Calculated properties

With r2SCAN, we obtain for TiZrBa2O6 in Fm-3m, cubic (-1.5% axial strain in the [111] direction) (remark: doubtful) a hole effective mass mh* harmonically averaged over directions of 1.249 m_0.

With PET-OMat-S (machine-learned potential), we obtain for Al2CuRu in Amm2, orthorhombic a compression modulus of 152 GPa.

Calculations on GaInS3 in R3c, rhombohedral with PBE0 yield a calculated bandgap of 1.96 eV. Experimentally, GaInS3 (P61) has a band gap of 2.73 eV (imaging spectroscopic ellipsometry).

With PW91, we obtain for Zn3HgS4 in P3m1, trigonal (biaxially strained by -0.75% in the (0001) plane) a hole effective mass mh* harmonically averaged over directions of 0.411 m_0.